Na2MoO4 (space group Pc) by r²SCAN -> theoretical bandgap energy 5.07 eV; vs observed: Na2MoO4 (Fd-3m): optical gap 4.57 eV (absorption edge from [F(R)hv]^2 plot, UV-Vis diffuse reflectance)
F3O3PSr2 (space group P-1, triclinic) by HSE -> theoretical bandgap energy 7.15 eV
Cs2Mn3S4 (space group Ibam, orthorhombic) by HSE -> theoretical bandgap energy 3.57 eV
HSr (space group P-3m1, trigonal) by HSEsol -> theoretical bandgap energy 0.00 eV
OTi (space group Fm-3m, cubic) by r²SCAN+rVV10 -> theoretical bandgap energy 0.00 eV
zinc blende ClLi by r²SCAN0 -> theoretical bandgap energy 8.50 eV; vs observed: ClLi (rock salt, Fm-3m): band gap 9.4 eV (mostly low-temperature values)
AgBi2KO4 (space group C2, monoclinic) by HSE -> theoretical bandgap energy 2.25 eV
Li2S4SiZn (space group I-4, tetragonal) by r²SCANh -> theoretical bandgap energy 4.42 eV; vs observed: Li2S4SiZn (orthorhombic): band gap 3.9 eV
TiGeSe3 (space group Pnma) by HSE -> theoretical bandgap energy 0.60 eV
BaF8Y2 (space group C2/m, monoclinic) by DD-r²SCANH with spin-orbit coupling -> theoretical bandgap energy 12.47 eV
Ag2B2HfO6 (space group C2/m, monoclinic) by r²SCAN+rVV10 -> theoretical bandgap energy 1.97 eV
AgReO4 (space group I41/a) by r²SCANh -> theoretical bandgap energy 3.40 eV
Hg3Se4Tl2 (space group C2/c, monoclinic) by HSE06+D3 -> theoretical bandgap energy 1.62 eV; vs observed: optical gap 1.57 eV (at an unstated temperature)
NaMnCrO4 (space group P21/m) by r²SCAN+rVV10 -> theoretical bandgap energy 1.27 eV
quadruple perovskite Cu3Fe4LuO12 by r²SCAN+U -> theoretical bandgap energy 0.96 eV
NaSbSr (space group P-62m, hexagonal) by HSE -> theoretical bandgap energy 1.56 eV
AgIr(SO4)2 (space group C2/m) by GW (G₀W₀@r²SCAN) -> theoretical bandgap energy 4.28 eV
RbPO3 (space group P21/c) by r²SCAN -> theoretical bandgap energy 6.06 eV
AsCrO5 (space group Cc, monoclinic) by r²SCAN+U -> theoretical bandgap energy 1.85 eV
O8P2PbSr2 (space group R-3m, rhombohedral) by HSE -> theoretical bandgap energy 5.91 eV
BrIrSe (space group Pnma, orthorhombic) by DD-r²SCANH with spin-orbit coupling -> theoretical bandgap energy 0.99 eV
BiBr3O3Y2 (space group Pmmn, orthorhombic) by r²SCAN+rVV10 -> theoretical bandgap energy 4.04 eV
half-Heusler LiMgP by DD-r²SCANH -> theoretical bandgap energy 2.63 eV; vs observed: band gap 2.3 eV (cubic MgAgAs type (C1b, half-Heusler), powder, 300 K, UV-Vis diffuse reflectance)
BaBi2MgZn (space group P2/m, monoclinic) by HSE -> theoretical bandgap energy 0.37 eV
Cl4Cs2Pt (space group P4/mmm, tetragonal) by HSE -> theoretical bandgap energy 3.61 eV
BePtSi (space group F-43m, cubic) by r²SCAN -> theoretical bandgap energy 0.00 eV
TaSCl3 (space group C2/m) by HSE -> theoretical bandgap energy 1.71 eV
Eu3Mg (space group Immm, orthorhombic) by r²SCAN -> theoretical bandgap energy 0.00 eV
AgAuBr3Cl (space group Cc) by r²SCAN+rVV10 -> theoretical bandgap energy 0.62 eV
AlCaLiP2 (space group Cmc2_1, orthorhombic) by HSE -> theoretical bandgap energy 1.57 eV
F3Fe (space group P4_2/mnm, tetragonal) by r²SCAN+U -> theoretical bandgap energy 4.02 eV
KNaSO4 (space group Cc) by HSE -> theoretical bandgap energy 6.73 eV